| Formula | Symmetry | Case | Theory | Result | experiment |
|---|---|---|---|---|---|
| rorisite (CaClF) | - | - | DFT (r2SCAN) | volume 17.1 Å3/atom | volume 17.23 Å³/atom (diffraction) |
| Ni4KAs3 | P4/mmm, #123 | - | DFT-PBEsol | net magnetic moment μ 0.00 μ_B/atom | - |
| FeZnO3 | R3, #146 | double counting: following, kelvin: 600 | PBEsol+DMFT at 600 K, paramagnetic | largest screened local moment along one axis from paramagnetic DMFT 4.6 Bohr magnetons; maximum DMFT instantaneous local moment √⟨m_z²⟩ 4.64 Bohr magnetons | - |
| GaNi6Ti | P4/mmm, #123 | - | DFT (r2SCAN) | mass per unit volume 8.70 g/cm^3; energy relative to competing phases -3 meV/atom; cohesive energy Ec 4.81 eV/atom; density of states at the Fermi level 0.59 per eV per atom | - |